TPSS gives ZrMoN2 (zirconium molybdenum nitride) in No. 174 a DOS within ~0.4 eV of EF of 0.214 states/eV per atom.

AM05 predicts that Y5Ge2O12 in C2/m has a DOS within ~0.4 eV of EF of 0.630 states/eV per atom.

PBEsol gives Ti8CdCu3 in C2/m (+2.4% uniaxial strain along [001], other dimensions held) a DOS within ~0.4 eV of EF of 0.936 states/eV per atom, a strain-induced change in total energy of 4.790 meV per atom and a tension-positive uniaxial stress of 4.158 GPa.

PBEsol+SOC predicts that NiAg in Pmma (spins alternating (010) planes) (remark: doubtful) has a DOS within ~0.4 eV of EF of 1.726 states/eV per atom, a maximum local spin moment of 0.001 μ_B and an energy with respect to the ferromagnetically initialized state of 3.91 meV per Ni atom.

r2SCAN predicts that Ni2SSe in No. 65 has a DOS within ~0.4 eV of EF of 0.615 states/eV per atom and an energy per atom referenced to the P-4m2 atomic arrangement of 29.32 meV per atom.

PBEsol+SOC gives MgFeO2 (magnesium iron oxide) in No. 123 a DOS within ~0.4 eV of EF of 0.580 states/eV per atom, a maximum local spin moment of 3.566 μ_B and a largest single-atom μ_orb (magnitude) of 0.079 μ_B.

r2SCAN+rVV10 gives PtHf4Se6Te4 in No. 156 a DOS within ~0.4 eV of EF of 0.153 states/eV per atom.

PBEsol gives Ca2LaYIn4Si4 in C2/m a DOS within ~0.4 eV of EF of 0.385 states/eV per atom, a Hill shear modulus of 34.10 GPa, an E_VRH of 84.99 GPa, a VRH Poisson's ratio of 0.246, a polycrystalline P-wave velocity of 4.460 km/s and a polycrystalline transverse sound velocity of 2.587 km/s.

HSE06 gives Ti3MoCo2Si2Ge in Amm2 a DOS within ~0.4 eV of EF of 0.376 states/eV per atom.

PBEsol gives Mn3Si2Te6 in P-31c (at 3 GPa) (remark: not the ground state) a DOS within ~0.4 eV of EF of 0.593 states/eV per atom, a near-EF spin polarization of -14.00 % and a maximum local spin moment of 3.469 μ_B. When Mn3Si2Te6 (P-31c) at ambient pressure is measured, the ordered moment is 4.55 μB (for Mn, neutron diffraction).

HSE06+D3(BJ) gives Zr2NbPtS8 (zirconium niobium platinum sulfide) in No. 44 a DOS within ~0.4 eV of EF of 0.310 states/eV per atom.

LAK gives MnAcTeO6 in No. 163 (remark: doubtful: the average over energy may be far from the value at the Fermi level itself, and can even change the other way) a DOS within ~0.4 eV of EF of 0.273 states/eV per atom.

r2SCAN predicts that MnNiAg6 intermetallic in No. 139 (under 12 GPa) has a DOS within ~0.4 eV of EF of 0.439 states/eV per atom and a maximum local spin moment of 4.102 μ_B.

AM05 predicts that Mg5CuNi2O8 (magnesium copper nickel oxide) in No. 123 has a DOS within ~0.4 eV of EF of 0.309 states/eV per atom, a near-EF spin polarization of -4.08 % and a maximum local spin moment of 1.245 μ_B.

PBEsol predicts that Mo4Ag3O12 in Im-3 has a DOS within ~0.4 eV of EF of 0.227 states/eV per atom.

PBEsol predicts that Sr3V2Se7 (strontium vanadium selenide) in No. 139 (under 1.5 GPa) has a DOS within ~0.4 eV of EF of 0.587 states/eV per atom, a near-EF spin polarization of 67.14 % and a maximum local spin moment of 1.162 μ_B.

PBEsol predicts that Sr2NiO3Br in P4/nmm has a DOS within ~0.4 eV of EF of 0.364 states/eV per atom, a near-EF spin polarization of 17.52 %, a Hill shear modulus of 27.03 GPa, an E_VRH of 65.08 GPa, a C11 of 138.1 GPa and a C12 of 51.89 GPa.

PBEsol gives In5BAlP7 in R3m a DOS within ~0.4 eV of EF of 0.051 states/eV per atom.

r2SCAN predicts that Sc3Ag3VTe8 (scandium silver vanadium telluride) in No. 166 has a DOS within ~0.4 eV of EF of 0.334 states/eV per atom, a near-EF spin polarization of 38.99 % and a maximum local spin moment of 1.871 μ_B.

BEEF-vdW predicts that Zr4HfTaMo2C8 in C2/m (+2% biaxial strain in the (001) plane, other dimensions held) has a DOS within ~0.4 eV of EF of 0.370 states/eV per atom.

PBEsol predicts that ZrTiTa2V4Ge4 in Pmm2 has a DOS within ~0.4 eV of EF of 0.516 states/eV per atom.

r2SCAN predicts that Co4RhNiAl6 intermetallic in No. 44 (+1% strain applied along the [001] axis) has a DOS within ~0.4 eV of EF of 0.344 states/eV per atom, a near-EF spin polarization of 37.28 % and a maximum local spin moment of 0.720 μ_B.

HISS gives NiPt intermetallic in No. 10 (+1% strain applied along the [001] axis) a DOS within ~0.4 eV of EF of 0.306 states/eV per atom, a near-EF spin polarization of -20.11 % and a maximum local spin moment of 1.335 μ_B. Experimentally, unstrained Ni0.5Pt0.5 (alloy, Fm-3m) has an ordered moment of 0.28 μB (for Ni, magnetic diffuse neutron scattering).

r2SCAN gives Fe7Co5PtNi in P4mm a DOS within ~0.4 eV of EF of 0.652 states/eV per atom, a near-EF spin polarization of -60.96 % and a maximum local spin moment of 3.141 μ_B.

PBEsol gives Hf4Ta4Ti7Mn intermetallic in No. 215 a DOS within ~0.4 eV of EF of 1.582 states/eV per atom.

r2SCAN predicts that CrPt5P in P4/mmm (spins up-up-down) has a DOS within ~0.4 eV of EF of 0.688 states/eV per atom, a near-EF spin polarization of 22.45 %, a maximum local spin moment of 3.421 μ_B and an E − E(FM start) of 90.07 meV per Cr atom.

HSE06 gives LiScPdGe (lithium scandium palladium germanide) in No. 215 a DOS within ~0.4 eV of EF of 0.350 states/eV per atom.

PBEsol gives Fe7Pt2Co5 intermetallic in No. 123 a DOS within ~0.4 eV of EF of 0.832 states/eV per atom, a near-EF spin polarization of -52.84 % and a maximum local spin moment of 2.772 μ_B.

PBEsol predicts that Sc6SnGeSe4 in C2/m has a DOS within ~0.4 eV of EF of 0.491 states/eV per atom.

LDA gives Sc6Zn7 intermetallic in No. 166 a DOS within ~0.4 eV of EF of 1.122 states/eV per atom.

r2SCAN gives TaMn2In intermetallic in No. 123 (magnetic ordering: ferromagnetic) a DOS within ~0.4 eV of EF of 0.455 states/eV per atom, a near-EF spin polarization of -19.97 % and a maximum local spin moment of 3.368 μ_B.

r2SCAN+D3(BJ) predicts that Ti3AlC2 (titanium aluminum carbide) in No. 194 (+3% shear deformation between [1-100] and [0001]) has a DOS within ~0.4 eV of EF of 0.295 states/eV per atom, a strain-induced change in total energy of 4.726 meV per atom and a shear stress of 4.045 GPa.